Calculated properties

## ordered Hf0.5Ti0.5O2 in C2/m, +1% biaxial strain parallel to (010)
GGA-PBE results
cell volume per atom: 13 Å^3/atom

## Ag in Fm-3m
GFN1-xTB (tight binding) results
G_VRH: 21.70 GPa
Hill Young's modulus EH: 61.18 GPa
elastic tensor component C11: 131.3 GPa
elastic tensor component C12: 104.0 GPa
elastic tensor component C44: 29.62 GPa
ν_VRH: 0.410
experiment: shear modulus 27 GPa (isotropic), Young's modulus 75.8 GPa (298 K), C11 122 GPa (cubic, 298 K), C12 94 GPa (fcc, single crystal, 300 K), C44 46.1 GPa (fcc, 298 K), Poisson's ratio 0.37 (fcc, annealed)

## SrLaFe2O6 in P4/mmm, spins ferromagnetic
GGA-PBE results
E_form: -2.4 eV atom⁻¹

## Au3Ag2In2Sn2 in Imm2
GGA-PBE results
DOS within ~0.2 eV of EF: 0.356 states/eV per atom

## vanadium diselenide (VSe2), isolated sheet, +1.5% uniaxial strain along the shortest lattice vector
GGA-PBE results
calculated E_gap: 0.0 eV

## RbBiO3 in Pm-3m
PW91 results
remark: doubtful
DOS within ~0.2 eV of EF: 0.500 states/eV per atom

## ordered W0.25Mo0.75S0.75Te1.25 in Pm, (001) in-plane biaxial strain of +1.6%, no out-of-plane cell relaxation
rev-vdW-DF2 results
electron effective mass: 0.66 mₑ

## tantalum pentoxide (Ta2O5) in Cmmm
MACE-MPA-0 (machine-learned potential) results
energy difference ΔE with respect to the Cm phase: -71.23 meV atom⁻¹

## ordered Zr0.5Ti0.5C in P-6m2
GGA-PBE results
cell volume per atom: 12 Å^3/atom

## NiO, sheet, -1.5% biaxial strain in its plane
GGA-PBE results
magnetic moment: 0.5 Bohr magnetons per atom

## ordered Nb0.25Ta0.75O2 in Cm
GGA-PBEsol results
ρ: 8.209 g/cm^3
average distance from each atom to its closest neighbor: 1.956 Å
a-axis lattice constant: 12.20 Å
unit-cell parameter b: 4.069 Å
unit-cell edge length c: 6.533 Å
interaxial angle β in the conventional cell: 107.7 °

## ordered InSb0.25P0.75 in P-43m
GGA-PBE results
Vickers hardness (empirical model): 3.993 GPa
longitudinal wave velocity of the polycrystalline aggregate: 4.227 km s⁻¹
transverse wave speed cT in a polycrystalline solid: 2.333 km s⁻¹
elastic-constant Debye temperature TD: 252.5 K

## TaNiAl in Cmmm
MACE-MPA-0 (machine-learned potential) results
remark: doubtful: it relaxed to a cell whose proportions differ from the given one's by over 8%; without LO-TO splitting
highest optical phonon frequency at Γ: 334 cm^-1

## HfMg2 in Fd-3m
MACE-MPA-0 (machine-learned potential) results
cell volume per atom: 21 Å^3/atom

## CdHgZnS3 in P3m1, (0001) in-plane biaxial strain of -3.6%, no out-of-plane cell relaxation
Stillinger-Weber (force field) results
remark: without LO-TO splitting
highest optical phonon frequency at Γ: 478 cm^-1

## IrPtSi2 in P21/m, +1.5% biaxial strain in the (001) plane
GGA-PBE results
a-axis lattice constant: 5.555 Å
unit-cell parameter b: 3.633 Å
unit-cell edge length c: 6.019 Å
ρ: 12.12 g/cm^3
average distance from each atom to its closest neighbor: 2.428 Å
shortest center-to-vertex distance in the Ir coordination polyhedron: 2.414 Å

## MoCrC2 in P63/mmc, +0.5% biaxial strain parallel to (0001)
GGA-PBEsol results
strain along the (0001) plane normal: -0.248 %

## tungsten diselenide (WSe2), isolated sheet
optB86b-vdW results
conduction band minimum below the vacuum level: 3.6 eV

## Ga2AlSb3 in Imm2, +3% uniaxial strain along [100]
vdW-DF-cx results
remark: without LO-TO splitting
highest optical phonon frequency at Γ: 305 cm^-1

## InCr2FeO4F4, sheet
GGA-PBE results
remark: not the ground state
maximum local spin moment: 3.741 Bohr magnetons

## Cs2SnBr3I3 in Fmm2, +1.5% biaxial strain parallel to (001)
HSE06 results
calculated Eg (direct): 1.423 eV
experiment: unstrained Cs2SnBr3I3 (cubic, Fm-3m): band gap 1.43 eV

## Ag3CuI4 in P-43m, +2.4% biaxial strain parallel to (110)
GGA-PBE results
hole conductivity effective mass (directional harmonic mean): 0.580 mₑ
total energy per atom referenced to zero strain: 4.828 meV atom⁻¹
direction-averaged in-plane stress σip (positive for tension): 0.960 GPa

## CoTiAl in I4mm
MACE-MPA-0 (machine-learned potential) results
G_VRH: 52.69 GPa
Hill Young's modulus EH: 139.9 GPa
elastic tensor component C11: 212.5 GPa
elastic tensor component C12: 103.1 GPa
elastic tensor component C13: 111.6 GPa
elastic tensor component C33: 153.6 GPa

## ZrNbN2 in P4/mmm, (001) in-plane biaxial strain of +3.6%, no out-of-plane cell relaxation
r²SCAN results
lowest zone-center optical phonon frequency (negative if imaginary): 123.1 cm^-1

## MoO3 in Ama2, on the lattice of CrO3
LDA+U results
calculated E_gap: 2.5 eV
experiment: unstrained MoO3 (orthorhombic alpha-MoO3, Pnma): band gap 3.2 eV

## MgSiNSb in P3m1, uniaxial strain ∥ [0001]: +1%
RPBE results
total energy per atom referenced to zero strain: 0.527 meV atom⁻¹
uniaxial stress σ (positive in tension): 0.832 GPa

## ordered In0.75Ga0.25P in Cm, uniaxial strain ∥ [001]: +1%
LDA results
calculated E_gap: 0.4 eV
experiment: In0.75Ga0.25P (P63mc): band gap 1.6 eV (nanostructure, 10 K, photoluminescence assigned to band-to-band emission)

## ordered W0.5Mo0.5Te2 in P-6m2
r²SCAN+rVV10 results
G_VRH: 31.01 GPa
Hill Young's modulus EH: 74.01 GPa
elastic tensor component C11: 133.1 GPa
elastic tensor component C12: 30.64 GPa
elastic tensor component C13: 11.70 GPa

## 3R-MoSSe in R3m
GFN1-xTB (tight binding) results
remark: doubtful: it relaxed to a cell whose proportions differ from the given one's by over 8%
cell volume per atom: 19 Å^3/atom

## RuSi2 in Fm-3m
WC results
DOS at the Fermi level: 0.857 states/eV per atom
Fermi-surface average of vF: 5.126 10⁵ m/s

## marcasite-type FeSe2 in Pnnm, +1.5% uniaxial strain along [001]
GGA-PBE results
remark: doubtful
longest Fe bond length in the first coordination shell: 2.395 Å
mean ε_trans: -0.330 %

## SiHfSe4 in Cmmm
GGA-PBE results
cell volume per atom: 24 Å^3/atom